Formula  Symmetry  observed  Functional  Remark  Formation energy [eV atom⁻¹]
fluorite thorium oxide  -  formation enthalpy -1226.4 kJ/mol (fluorite, 298 K, combustion calorimetry)  BEEF-vdW, with its ensemble's spread  -  -3.92
cotunnite-type tin(II) chloride  -  formation enthalpy -325 kJ/mol (298 K)  PBE+D3  -  -1.15
CsCuS₆  P1̄, triclinic  -  PBE0  -  -0.39
KV2O4(IO3)3  Ima2  -  rVV10  -  -1.33
CdI2-type titanium(II) chloride  -  formation enthalpy -121.3 kcal/mol  BEEF-vdW, with its ensemble's spread  it relaxed far from the starting structure  -1.57
α-KLuW  -  -  DFT-PBE  -  -2.54
chalcopyrite manganese germanium diarsenide  -  -  PBE+D3  -  0.02
orthorhombic ZnGeN2  Pna21  -  BEEF-vdW  -  -0.13
EuCd₂P₂  P3̄m1, trigonal  -  DFT-r2SCAN  -  -0.76
CsBiGeS₄  P2₁/c, monoclinic  -  r2SCAN, corrected for spin-orbit coupling  -  -0.73
Cs₂ZnSn₃Se₈  P2₁2₁2₁, orthorhombic  -  DFT-PBE  it relaxed far from the starting structure  -0.69
Heusler Mn₂VAl  Fm3̄m, cubic  -  vdW-DF-cx  -  -0.32
Bi₄O₃(BO₃)₂  P2₁/c, monoclinic  -  r2SCAN+D3  -  -1.80
La₄FeSb₂S₁₀  Pbcm, orthorhombic  -  PBE0  -  -1.64
ilmenite-type cobalt metatitanate  -  formation enthalpy -1207.5 kJ/mol (trigonal, 298 K)  rVV10  -  -2.30
chalcopyrite AGS  -  formation enthalpy -0.7846 eV/atom (298 K, EMF)  optB86b-vdW  -  -0.52
alpha-Na2B4O7  P-1  formation enthalpy -777.7 kcal/mol (298 K, crystalline)  vdW-DF-cx  -  -2.42
Cs2ZnGe3Te8  P212121  -  DFT-r2SCAN  -  -0.51
sodium sulphite  P3̄, trigonal  formation enthalpy -260.6 kcal/mol, or -1.883 eV/atom (hexagonal)  BEEF-vdW  -  -1.69
C14 TiCr₂  -  -  BLYP  -  -0.10
BaSm₂ZnO₅  Pnma, orthorhombic  -  B3LYP  -  -3.06
CrF3  R-3c  formation enthalpy -1159 kJ/mol (298 K)  LAK  -  -3.30
Lu2O3  Ia-3  formation enthalpy -1878.2 kJ/mol (cubic, 298 K)  r2SCAN0  -  -3.91
orthorhombic chromium monoboride  -  formation enthalpy -75.3 kJ/mol, or -0.39 eV/atom (298.15 K)  MS2  -  -0.36
BaFeF₄  Cmc2₁, orthorhombic  -  r2SCAN+rVV10  -  -3.32
C14 ZrAl2  P63/mmc  formation enthalpy -169 kJ/mol (give or take 0.023, at 298 K, by solution calorimetry)  DFT (LDA)  -  -0.55
thallous oxide  R3̄m, rhombohedral  formation enthalpy -178.7 kJ/mol (298 K)  DFT-r2SCAN  -  -0.67
KZn₄(BO₃)₃  P2/c, monoclinic  -  BEEF-vdW  -  -1.97
half-Heusler HfPdSn  F-43m  -  PBE+D3  -  -0.70
GdScO3  Pnma  -  optB86b-vdW  -  -3.73
Ba5(BO3)3F  Pnma  -  HSE06+D3  -  -3.10
rhodium sesquisulfide  Pbcn, orthorhombic  formation enthalpy -243 kJ/mol (orthorhombic, 298 K)  vdW-DF3-opt2  -  -0.58